Calculated properties

Ga3AlN2As2 (space group P1) | DFT (r2SCAN) (remark: doubtful: the average over energy may be far from the value at the Fermi level itself, and can even change the other way) | density of states within about 0.4 eV of the Fermi level: 0.075 states/eV per atom
europium nickel germanide EuNiGe3 (space group I4mm), (1 0 0) surface plane, 6.4 Å slab | hybrid DFT (HSE06) | computed band gap: 0.00 eV; vs observed: bulk EuNiGe3 (I4mm): band gap = 0 eV (metallic, no gap)
Cd4ZnSe4Te (space group Cm), neutral missing selenium atom (V(Se)) (site 2 of 4), relative to the pure elements, supercell of 30 atoms | WC (remark: doubtful: it includes the strain energy of another functional's geometry) | defect formation energy: 2.90 eV
WCr3 intermetallic (space group P4/mmm), neutral boron in an interstitial position (B(i)), 32-atom simulation cell, W-rich chemical potentials | DFT (r2SCAN) (remark: doubtful) | defect formation energy: 1.62 eV